Calculated properties

GGA-PBEsol run on wurtzite lithium iodide finished: direction-averaged optical dielectric constant = 3.194, zero-frequency electronic refractive index (directional average) = 1.787, refractive index difference ne − no = 0.011; vs lab value: LiI (Fm-3m): refractive index 1.955 (at 589 nm, 298 K); LiI (phase not stated): electronic permittivity 3.8 (from n squared)
GGA-PBEsol run on Al3SbAs2 (P3m1, #156) (remark: doubtful) finished: direction-averaged optical dielectric constant = 10.66
GGA-PBE run on ZnTe (F-43m), -1% biaxial strain in the (110) plane (remark: doubtful) finished: direction-averaged optical dielectric constant = 9.060; vs lab value: unstrained ZnTe (F-43m): electronic permittivity 7.28
PBE+D3(BJ) run on KYF2I2 (R3m) (remark: doubtful) finished: direction-averaged optical dielectric constant = 4.059, zero-frequency electronic refractive index (directional average) = 2.015